| compound | symmetry | system | theory | remark | result | measured |
|---|---|---|---|---|---|---|
| CoB | Pnma | - | HSE | - | theoretical minimum direct band gap 0.11 eV | - |
| NiTiY | #129 | interstitial antimony ($\mathrm{Sb_{i}}$) | r²SCAN | with one Ni atom pushed out of its site | excess volume of the cell with one added Sb atom over the pristine cell 30.9 Å³ | - |
| BaScF5 | C2/c | (111) surface | r²SCAN | - | E$_{vac}$ − E$_{VBM}$ 8.59 eV | - |
| Zr$_{3}$C | #166 | single platinum impurity atom | r²SCAN | - | solution energy of Pt referenced to its chemical potential at saturation 0.89 eV; Pt impurity relaxation volume Ω$_{rel}$ -7.0 Å³ | - |
| Al$_{3}$Co | #12 | - | r²SCAN | - | bulk modulus K 131 GPa | - |
| YInO3 | P63cm | - | r²SCAN+rVV10 | - | energy separation to the next conduction band at the CBM 1.11 eV; minimum splitting between the top two valence bands near the VBM 0.00 eV; m$_{h}$* along the lightest direction 1.49 m₀; effective hole mass m$_{h}$* along the direction of largest mass 3.69 m₀; splitting between the spin-up and spin-down valence band maxima 0.00 eV; VB1–VB2 splitting at the VBM 0.11 eV | - |
| Sc$_{2}$BiO$_{2}$ | #139 | (103) slab | GGA-PBEsol | - | workfunction 3.74 eV | - |
| B2 OsHf | - | - | r²SCAN | - | bulk modulus K 236 GPa | - |
| double perovskite NbAlCa$_{2}$O$_{6}$ | - | - | r²SCAN+rVV10 | - | atomic volume 11.0 A^3/atom | - |
| La3In2 | Immm | (013) surface | r²SCAN | - | surface formation energy 0.83 J/m^2 | - |
| TmN | #225 | - | r²SCAN | - | formation energy per atom -2.13 eV/atom | formation enthalpy -334 kJ/mol, or -1.73 eV/atom (rock salt) |
| NbInO$_{4}$ | #13 | - | r²SCAN+rVV10 | - | crystal density 6.27 g/cm3; E$_{compound}$ − E$_{competing}$ phases -58 meV/atom; cohesive energy per atom 6.03 eV/atom | - |
| BiRbO$_{2}$ | #15 | (130) slab | r²SCAN | - | surface formation energy 0.27 J/m^2 | - |
| Rh$_{5}$Pr$_{2}$B$_{4}$ | #69 | - | r²SCAN | 4f moments left out | net magnetic moment μ 0.00 μ_B/atom | - |
| Co$_{3}$La$_{4}$O$_{9}$ | #62 | - | r²SCAN | - | net magnetic moment μ 0.00 μ_B/atom | - |
| V$_{3}$K$_{2}$O$_{8}$ fresnoite | - | - | HSE | - | theoretical minimum direct band gap 2.88 eV | optical gap 0.5 eV (in the basal plane, ab-plane reflectance with Kramers-Kronig analysis) |
| Zn$_{4}$CdO$_{5}$ | #119 | (1110) slab | DD-RSH-CAM, as a correction to r²SCAN+rVV10 | - | ionisation energy (DD-RSH-CAM) 7.49 eV; DD-RSH-CAM electron affinity 4.52 eV | - |
| ZrN | P63/mmc | - | r²SCAN | - | crystal density 7.23 g/cm3; cohesive energy per atom 7.18 eV/atom; density of states at the Fermi level 0.10 per eV per atom | ZrN (Fm-3m): density 7.4 g/cm³; ZrN (NaCl type, Fm-3m): cohesive energy 7.48 eV per atom |
| Bi$_{2}$CaS$_{4}$ | #166 | (0001) slab | r²SCAN+rVV10 | - | E$_{vac}$ − E$_{VBM}$ 6.76 eV | - |
| OsNiSb$_{4}$ | #10 | (101) slab | r²SCAN+rVV10 | - | workfunction 4.52 eV | - |
| Pr2MgSi2 | P4/mbm | - | r²SCAN | - | formation energy per atom -0.72 eV/atom | - |
| ZnZr$_{3}$O | #63 | (001) slab | the study of adsorption in HSE06 (starting from r²SCAN's structures) | - | energy of hydrogen adsorption with the Heyd–Scuseria–Ernzerhof (HSE06) functional -1.55 eV | - |
| GaNi$_{3}$Pr$_{2}$ | #44 | - | r²SCAN | 4f moments left out | net magnetic moment μ 0.00 μ_B/atom | - |
| GeSb$_{2}$O$_{6}$ | #62 | without spin polarization | r²SCAN | - | atomic volume 13.0 A^3/atom | - |